Simulation summary

MoW2AlN4 (molybdenum tungsten aluminum nitride) (No. 156) | HSE | volume: 11.3 Å³/atom
Zn3S2Se (I-4m2), -1% biaxial strain in the (100) plane | r²SCAN | lattice constant c: 16.28 Å | density: 4.621 g/cm³ | mean distance to the nearest neighbour: 2.347 Å | shortest distance from Se to its first shell of neighbours: 2.418 Å | longest distance from Se to its first shell of neighbours: 2.423 Å | strain normal to the (100) plane: 0.777 %
Sn3Si2 (Imm2), +0.5% uniaxial strain along [010] | r²SCAN | lowest optical phonon at the zone centre (negative if imaginary): 39.75 cm⁻¹
ZrSnPtS6 (P3m1) | rVV10 | volume: 21.9 Å³/atom
SrCo2In2 (I4/mmm), on the lattice of SrIr2In2 | AM05 | density of states within about 0.2 eV of the Fermi level: 1.396 states/eV per atom | spin polarisation near the Fermi level: -56.14 % | largest spin moment on one atom: 1.074 μB
Ge3S5Se (No. 8) | optB88-vdW (remark: doubtful: it includes the strain energy of another functional's geometry) | energy of formation: -0.30 eV/atom
Hg3S2Te (No. 5) | GGA-PBEsol | transverse speed of sound in a polycrystal: 1.204 km/s | elastic Debye temperature: 134.5 K
Cd-Ir-Au compound Cd3IrAu2 (No. 123) | r²SCAN | density of states within about 0.2 eV of the Fermi level: 0.335 states/eV per atom
CdZn2S2Se (C222) | Stillinger-Weber (force field) (remark: doubtful: it relaxed to a cell whose proportions differ from the given one's by over 8%) | volume: 21.3 Å³/atom
Li2HgSnSeTe3 (Cm) | HSE | theoretical smallest direct gap: 1.259 eV | hole mass (harmonic mean over directions): 0.352 m_e
Cu2ZnSnS3Se (P1) | AM05 | volume: 20.5 Å³/atom
Ag2GeS3 (No. 9) | r²SCAN | theoretical smallest direct gap: 0.879 eV; vs measured: Ag2GeS3 (Cmc21): smallest direct gap = 2.13 eV (powder, UV-vis diffuse reflectance)
K3AgCl4 (potassium silver chloride) (No. 65), same cell size and shape as K3NaCl4 | evGW0@r2SCAN | theoretical smallest direct gap: 6.006 eV
TaRh2B4 (tantalum rhodium boride) (No. 71), uniaxial ε_[001] = +1.5%, ε⊥ = 0 | HSE | density of states within about 0.2 eV of the Fermi level: 0.177 states/eV per atom | energy relative to the unstrained cell: 3.857 meV/atom | uniaxial stress, positive in tension: 8.689 GPa
Ba-Y compound Ba3Y (No. 123) | r2SCAN-L (remark: doubtful: it includes the strain energy of another functional's geometry) | energy of formation: 0.18 eV/atom
Co4Si (cobalt silicide) (No. 87), -1.5% uniaxial strain parallel to [001] | PBEsol+SOC | density of states within about 0.2 eV of the Fermi level: 1.325 states/eV per atom | largest spin moment on one atom: 1.167 μB | largest orbital moment on one atom, in size: 0.056 μB